- rock-salt titanium nitride, (110)-plane biaxial strain: -2%: MEAM (force field) volume 9.3 Å³/atom [experiment: unstrained TiN (Fm-3m): volume = 9.51 Å³/atom (diffraction)]
- ordered ZnSe0.5S0.5 in P3m1, no. 156: DFT (PBE) volume 21.9 Å³/atom
- stishovite (SiO2) in P42/mnm, +3.6% shear strain between [100] and [001]: DFT-LDA (remark: without LO-TO splitting) highest zone-center phonon 945 cm-1 [experiment: unstrained SiO2 (rutile (stishovite), P42/mnm): highest zone-centre phonon = 967 cm⁻¹ (Raman scattering)]
- PdPtNi6 in P4/mmm, no. 123: PET-OMat-S (machine-learned potential) shear modulus (Hill average) 84.52 GPa, Young's modulus (Hill average) 221.8 GPa, elastic constant C11 270.2 GPa, elastic constant C12 159.6 GPa, elastic constant C13 160.4 GPa, elastic constant C33 267.9 GPa
- FeCo2MnNi4 in P-4m2: PET-OMat-S (machine-learned potential) volume 11.1 Å³/atom
- KSn2Cl5 in I4/mcm: hybrid DFT (HSE06) computed smallest direct gap 3.987 eV
- Cd4Zn2S3Se3 in P3m1, no. 156: DFT (PBEsol) volume 24.4 Å³/atom
- zinc-blende indium antimonide, uniaxial [111] strain of +0.8%: DFT (PBEsol) lattice constant a 6.532 Å, density 5.639 g/cm³, mean distance to the nearest neighbour 2.826 Å, shortest distance from In to its first shell of neighbours 2.826 Å, longest distance from In to its first shell of neighbours 2.834 Å, mean transverse strain -0.194 % [experiment: unstrained InSb (cubic, F-43m): density = 5.775 g/cm³ (300 K); unstrained InSb (zinc blende, F-43m): a = 6.47 Å (principal phase of zone-levelled In-Sb-Te ingot, X-ray diffraction)]
- Mg6S5Se in P3m1, +2% biaxial strain in the (10-10) plane, other dimensions held: SCAN computed band gap 3.15 eV
- hcp Au in P63/mmc: r²SCAN+rVV10 density of states within about 0.2 eV of the Fermi level 0.282 states/eV per atom, mean Fermi velocity 13.87 10⁵ m/s
- AlB5N4P2 in Cm, no. 8: rev-vdW-DF2 lattice constant a 14.43 Å, lattice constant b 2.807 Å, lattice constant c 9.274 Å, density 2.179 g/cm³, mean distance to the nearest neighbour 1.574 Å, β of the conventional cell 126.2 °
- Ag2Pb in Fm-3m, no. 225: PET-OMat-S (machine-learned potential) lowest optical phonon at the zone centre (negative if imaginary) 74.07 cm⁻¹
- YLuAl2O6 in P-3m1, no. 164, (0001)-plane biaxial strain: +1.6%: DFT (PBE) hole mass (harmonic mean over directions) 1.164 m_e, energy relative to the unstrained cell 3.852 meV/atom, mean in-plane stress, positive in tension 3.387 GPa
- MgZnIn4O8 in F-43m, no. 216: DFT (PBEsol) (remark: doubtful) hole mass (harmonic mean over directions) 1.587 m_e
- Zn4ZrP2Sb2 in P4/mmm, no. 123: MACE-MPA-0 (machine-learned potential) volume 22.3 Å³/atom
- rorisite (CaFCl): GW (G0W0@PBE) computed band gap 8.97 eV
- MnCoPd in P3m1, no. 156: DFT (PBE) density of states within about 0.2 eV of the Fermi level 1.183 states/eV per atom, mean Fermi velocity 2.223 10⁵ m/s, largest spin moment on one atom 3.327 μB
- ScGaAl2N4 in P3m1: rSCAN hole mass (harmonic mean over directions) 0.752 m_e
- SnSi5Ge6 in Cm, no. 8, uniaxial [100] strain of +2.4%: HSE06@PBE computed smallest direct gap 0.894 eV
- Au2In in P6_3/mmc, no. 194: DFT-LDA density of states within about 0.2 eV of the Fermi level 0.269 states/eV per atom
- ordered Ge2.5Si0.5N4 in R-3m, no. 166, uniaxial [1-100] strain of -1.2%: DFT (r2SCAN) electron effective mass 0.37 m_e
- vanadium ditelluride, two-dimensional structure: DFT (PBE) ionization potential 5.11 eV
- GaAlAsSb in R3m: DFT (PBE) formation energy -0.24 eV/atom
- Ag3Cu3In2 in Pmm2, -2% uniaxial strain along [100]: DFT (PBEsol) volume 16.5 Å³/atom